Crystal, Symmetry, Case, Theory, Remark, Result, measured
hexagonal C2HfN2Nb3, P-6m2, -, MACE-MPA-0 (machine-learned potential), -, lowest Γ-point phonon frequency excluding acoustic modes (imaginary reported as negative) 91.18 1/cm, -
Ru2NiSi6, P-3m1, -, DFT-PBE, -, E_form -0.3 eV/atom, -
In2GaAlO6, R3, -, SevenNet-0 (machine-learned potential), -, bulk modulus K 156 GPa, -
hcp gold, -, -, PET-OMat-S (machine-learned potential), -, lowest Γ-point phonon frequency excluding acoustic modes (imaginary reported as negative) 36.87 1/cm, -
orthorhombic CuLa4LiO8, Cmmm, -, SevenNet-0+D3(BJ) (machine-learned potential), -, E_form -2.9 eV/atom, -
orthorhombic LaNaO6Zr2, Amm2, -, DFT-PBEsol, -, hole effective mass (harmonic mean over directions) 1.436 m₀, -
chlorargyrite (silver monochloride), -, -, rSCAN, without LO-TO splitting, maximum zone-center phonon frequency (no LO-TO splitting) 116 1/cm, "highest zone-centre phonon 105 cm⁻¹ (290 K, far-infrared reflection)"
columbite titanium(IV) oxide, -, -, PET-OMat-S (machine-learned potential), -, isotropic shear modulus μ (Hill approximation) 78.77 GPa; isotropic Young's modulus in the Voigt–Reuss–Hill (VRH) scheme 208.9 GPa; ν (Hill average) 0.326; polycrystalline longitudinal sound velocity 8.522 km/s; transverse acoustic velocity vT in polycrystalline form 4.329 km/s; θD from elastic constants 659.3 K, "TiO2 (phase not stated): Debye temperature 760 K (calorimetric, low-temperature limit); TiO2 (rutile, P42/mnm): shear modulus 115 GPa (isotropic average), Young's modulus 293 GPa, Poisson's ratio 0.28, longitudinal speed of sound 9.2 km/s (polycrystal), transverse speed of sound 5.04 km/s"
orthorhombic nickel monosilicide, Pmmn, -0.75% isotropic strain within the (001) plane, DFT-PBE, -, lattice parameter a 3.009 Å; cell length b 3.246 Å; unit-cell edge length c 4.741 Å; ρ 6.223 g/cm3; average nearest-neighbor distance 2.365 Å; shortest Ni–neighbor distance in the first coordination shell 2.365 Å, "NiSi (Pmmn): a = 3.027 Å (powder XRD, on the paper's own axes); unstrained NiSi (Pnma): density 5.927 g/cm³ (X-ray)"
ordered Ge0.5Sn0.5Se2, -, ultrathin sheet, DFT-PBE, -, lowest Γ-point phonon frequency excluding acoustic modes (imaginary reported as negative) 67.14 1/cm, -
CdGa2S4, Fd-3m, -, DFT-PBEsol, -, electron band mass 0.11 m₀, "CdGa2S4 (I-4): electron mass 0.21 m_e (single crystal, along c, 10 K, analysis of measured exciton spectra)"
orthorhombic Cu3S2Se2Ta, Cmm2, -, DFT-r2SCAN, -, V/N 22 A^3/atom, -
rhombohedral Mo4W3, R3m, -, r²SCAN+rVV10, doubtful: it includes the strain energy of another functional's geometry, E_form 0.4 eV/atom, -
tetragonal AgCuIn2S4, I-4, -, DFT-PBE, doubtful: the gap is so narrow that the bands may be crossed or inverted, theoretical Eg 0.0 eV, -
6H-caesium manganese fluoride, -, -, PBE+U, -, E_form -3.0 eV/atom, -
B2 MnNi, -, -, DFT-PBEsol, -, total magnetic moment per atom 2.2 Bohr magnetons per atom, -
rhombohedral AsCdPRb4, R3m, -, DFT-PBEsol, -, electron band mass 0.24 m₀, -
rhombohedral Ag4Se3, R-3m, -, PET-OMat-S (machine-learned potential), -, lowest Γ-point phonon frequency excluding acoustic modes (imaginary reported as negative) -43.87 1/cm, -
trigonal Ga2NP, P3m1, +1.5% isotropic strain within the (0001) plane, revPBE, -, total DOS at the Fermi energy 0.087 states/eV per atom, -
CsRbCa2I6, P4/mmm, -, HSE06@PBE, -, theoretical minimum vertical band gap 4.838 eV, -
MoSTe, P3m1, -1% biaxial strain in the (0001) plane, PBE+D3(BJ), -, density of states within about 0.4 eV of the Fermi energy 0.125 states/eV per atom; strain energy Es 2.947 meV/atom; avg. in-plane stress (+ = tension) -2.186 GPa, -
trigonal ordered CuAl0.5Ga0.5O2, P-3m1, -, SevenNet-0 (machine-learned potential), -, isotropic shear modulus μ (Hill approximation) 56.79 GPa; isotropic Young's modulus in the Voigt–Reuss–Hill (VRH) scheme 152.8 GPa; single-crystal elastic constant C11 237.3 GPa; single-crystal elastic constant C12 86.62 GPa; single-crystal elastic constant C13 103.2 GPa; single-crystal elastic constant C33 507.8 GPa, -
cubic titanium orthosilicate, F-43m, under 5 GPa pressure, DFT-r2SCAN, -, electron band mass 3.50 m₀, -
monoclinic ordered Sn0.5Ge0.5, C2/m, "(001) in-plane biaxial strain of +2.25%, no out-of-plane cell relaxation", GFN1-xTB (tight binding), -, strain energy Es 15.50 meV/atom; avg. in-plane stress (+ = tension) 5.173 GPa, -
rhombohedral AlO4TlZn, R3m, -, PW91, doubtful, hole effective mass (harmonic mean over directions) 2.132 m₀, -
WMo3Te8, Pmm2, -, HSE06@PBE, -, theoretical Eg 1.1 eV, -
L12 FeNi3, -, -, MACE-MPA-0 (machine-learned potential), -, bulk modulus K 212 GPa, -
B11 AgZr, -, -, PET-MAD-S 1.6 (machine-learned potential), -, bulk modulus K 100 GPa, -
hcp columbium, P63/mmc, -, DFT-PBEsol, doubtful: it includes the strain energy of another functional's geometry, energy relative to bcc 307.3 meV/atom, -
hexagonal molybdenum mononitride, P63/mmc, -, DFT-PBE, doubtful: it includes the strain energy of another functional's geometry, E_form -0.4 eV/atom, "MoN (phase not stated): formation enthalpy -70 kJ/mol, or -0.363 eV/atom"
tetragonal ordered Mg0.2Cd0.8S0.8Se0.2, I-4m2, -, PET-OMAD-S (machine-learned potential), -, E_form -0.8 eV/atom, -
face-centered cubic elemental ruthenium, -, -, DFT (LDA), -, density of states within about 0.2 eV of the Fermi energy 1.040 states/eV per atom; Fermi-surface average of vF 7.067 10⁵ m/s; isotropic shear modulus μ (Hill approximation) 215.1 GPa; isotropic Young's modulus in the Voigt–Reuss–Hill (VRH) scheme 539.3 GPa; single-crystal elastic constant C11 551.8 GPa; single-crystal elastic constant C12 271.2 GPa, "Ru (P63/mmc): Young's modulus 414 GPa (annealed); Ru (hcp, P63/mmc): shear modulus 171 GPa (298 K, approximate)"